DFT results

r2SCAN meta-GGA gives the hafnium copper hydride Hf₂CuH₂ (space group I4/mmm, No. 139) a N(E) within ~0.2 eV of E_F of 0.608 states/eV per atom, an orientationally averaged unscreened plasma frequency of 4.198 eV, an intraband plasma frequency ω_p (E ∥ ab) of 4.221 eV, a bare c-axis plasma frequency ω_p,c of 4.152 eV, a directionally averaged resistivity–mean free path product of 10.54 10⁻¹⁶ Ω m² and a resistivity–mean free path product in the basal plane of 10.13 10⁻¹⁶ Ω m².
r2SCAN meta-GGA predicts that CdHg3Te4 (space group Amm2) (+3.6% shear strain between [001] and [100]) (remark: without LO-TO splitting) has a highest phonon wavenumber at q = 0 (without LO–TO splitting) of 142 cm⁻¹.
GGA-PBEsol predicts that Ag₂F₅OSb (space group Imm2, No. 44) has a lowest optical phonon frequency at Γ (imaginary shown as negative) of -29.93 cm⁻¹.
Experimentally, MgGeN2 (Pna21) has a band gap of 4.28 eV (film, optical transmittance). HSE06 hybrid DFT predicts that magnesium germanium nitride (space group R3̄m, No. 166) (biaxially strained by -3% in the (101̄0) plane, cell otherwise fixed) has a calculated lowest direct band-gap energy E_dir of 4.726 eV.